First-principles data

LDA predicts that a (10-10) film of TiCr2 (about 8 Å thick) has a work function of 3.93 eV.
PBEsol predicts that a Sb_Si center in hexagonal Ti₂WC₂Si [P6₃/mmc, #194] (sublattice concentration 1/8) has a density of states within about 0.4 eV of the Fermi level of 0.480 states/eV per atom.
HISS gives tetragonal UPTe [I4/mmm, #139] a density of states within about 0.2 eV of the Fermi level of 0.217 states/eV per atom, a spin polarisation near the Fermi level of 10.86 % and a largest spin moment on one atom of 2.105 μB. When UPTe (I4/mmm) is measured, the ordered moment is 1.4 μB (UGeTe type, for U).
r2SCAN+D3(BJ) gives a neutral v_Se center (site 2 of 7) in trigonal ordered InSe₀.₈₇₅S₀.₁₂₅ [P3m1, #156] (48-atom supercell, referenced to the pure elements) a formation energy of 2.65 eV.
LDA gives a (010)-oriented monoclinic SnAg₅Se₆ surface [C2/m, #12] (17.3 Å thick film) (remark: doubtful: it includes the strain energy of another functional's geometry) a surface energy of 0.66 J/m².
r2SCAN gives a Be_In center in InTi₂N MAX phase (sublattice concentration 1/8) a density of states within about 0.4 eV of the Fermi level of 0.480 states/eV per atom.
vdW-DF-cx gives RhAs2 [P21/c] (remark: doubtful: it includes the strain energy of another functional's geometry) a formation energy of -0.50 eV per atom.
PET-MAD-S 1.6 (machine-learned potential) predicts that Ba8Ca [I4/mmm] has an elastic constant C44 of 9.32 GPa, a Poisson's ratio (Hill average) of 0.256, a longitudinal speed of sound in a polycrystal of 2.000 km/s, a transverse speed of sound in a polycrystal of 1.146 km/s and an elastic Debye temperature of 95.58 K.
N12 predicts that a Cd_Lu center in M'-TaLuO₄ [P2/c, #13] (sublattice concentration 1/4) has a net spin moment of the cell of 0.999 μB and a largest spin moment on one atom of 0.123 μB.
vdW-DF3-opt1 predicts that a (110)-oriented orthorhombic AuKRbAs surface [Ama2, #40] (12.1 Å thick film) (remark: doubtful: it includes the strain energy of another functional's geometry) has a surface energy of 0.60 J/m².
r2SCAN gives a (110) slab of Al₃Zr₂ (~9 Å thick ({210} of the parent cubic lattice), outermost Al replaced by Zn) a density of states within about 0.2 eV of the Fermi level of 0.710 states/eV per atom.
HSE06 gives a neutral Inᵢ center in orthorhombic In₄NiPd [Fmmm, #69] (24-atom supercell, referenced to the pure elements) (remark: doubtful: it includes the strain energy of another functional's geometry) a formation energy of 1.58 eV.
HSE06 gives BaHfAs2 [R-3m] a density of states within about 0.4 eV of the Fermi level of 0.107 states/eV per atom.
r2SCAN predicts that a neutral Te-on-Zr antisite in Zr2N2Te [P-3m1] (30-atom cell) has a density of states within about 0.4 eV of the Fermi level of 0.096 states/eV per atom.
optB86b-vdW gives FeAl [Pm-3m] a density of states within about 0.4 eV of the Fermi level of 1.418 states/eV per atom and a largest spin moment on one atom of 0.000 μB. As measured, it has an ordered moment of 0 μB (for Fe).
HSEsol+SOC predicts that a (100)-oriented orthorhombic CdTe surface [Pmmn, #59] (11.5 Å thick film) has a calculated band gap of 1.88 eV. Experimentally, bulk CdTe (F-43m) has a band gap of 1.45 eV (298 K).
r2SCAN+SOC predicts that monoclinic ZrK₂F₆ [C2/c, #15] has a formation energy of -3.70 eV per atom.
r2SCAN gives tetragonal AlRu₃Nb₂ [P4/mmm, #123] a formation energy of -0.51 eV per atom.
LDA gives the (010) surface of Pb4O2SBr2 [C2/m] (4.1 Å film) an ionization potential of 5.23 eV.
r2SCAN+rVV10 gives a (010) slab of TiSi (approx. thickness 8 Å, Hf instead of the outermost Ti) a work function of 3.62 eV.
HSE06 predicts that the (100) surface of SnGe4Si [I-4m2] (6.1 Å film, hydrogen-capped) has an ionization potential of 4.82 eV.
PBEsol predicts that a (010) slab of Y₃Si (approx. thickness 14 Å, Lu instead of the outermost Y) has a density of states within about 0.2 eV of the Fermi level of 1.176 states/eV per atom.
r2SCAN+D3(BJ)-ATM+SOC predicts that a (110)-oriented MnP-type ZrTe surface [Pnma, #62] (8.3 Å thick film) has a density of states within about 0.2 eV of the Fermi level of 0.682 states/eV per atom.
PBEsol+DMFT predicts that a neutral Bi_Cu center (6-fold site) in cubic BiCu₇O₁₂ [Im-3, #204] (40-atom simulation cell) has a largest lasting moment of a d shell in the paramagnet of 0.271 μB and a largest instantaneous moment of a d shell of 0.999 μB.
MACE-MPA-0 (machine-learned potential) predicts that the (110) surface of RuCuAl3 [I4mm] (6.6 Å film) has a surface energy of 1.26 J/m².
HSE06 gives a Pb_Mg center in monoclinic Mg₂C₃ [C2/m, #12] (Pb doping level: 4.17%) a calculated widest gap near the Fermi level of 2.157 eV and a calculated gap between filled and empty levels of 2.157 eV.
HSE06 predicts that a Sc_Al center in gamma-AlTi [P4/mmm, #123] (sublattice concentration 1/16) has a density of states within about 0.4 eV of the Fermi level of 0.650 states/eV per atom.
GAM predicts that a Ni_Pt center (next to 3 Co, 3 Cu and 6 Pt) in rhombohedral Cu₃Pt₂Co₂ [R3m, #160] (Ni doping level: 12.5%) has a density of states within about 0.4 eV of the Fermi level of 0.937 states/eV per atom, a spin polarisation near the Fermi level of -61.11 %, a net spin moment of the cell of 16.5 μB and a largest spin moment on one atom of 1.996 μB.
r2SCAN+D3(BJ) predicts that a Hf_Sr center (8-fold site) in beta-Sr₂SiO₄ (sublattice concentration 1/8) has a net spin moment of the cell of 2 μB.
r2SCAN+rVV10 gives tetragonal Co₂Ti₂Y [I4/mmm, #139] a formation energy of -0.20 eV per atom.
PET-OMat-S (machine-learned potential) predicts that trigonal Cd₆K₃Rb₃As₅P [P31m, #157] has a formation energy of -0.39 eV per atom.
SevenNet-l3i5 (machine-learned potential) gives a Pt_Pd center in tetragonal Al₄Au₃PdY₂ [P-4m2, #115] (sublattice concentration 1/4) a substitution energy of -0.44 eV.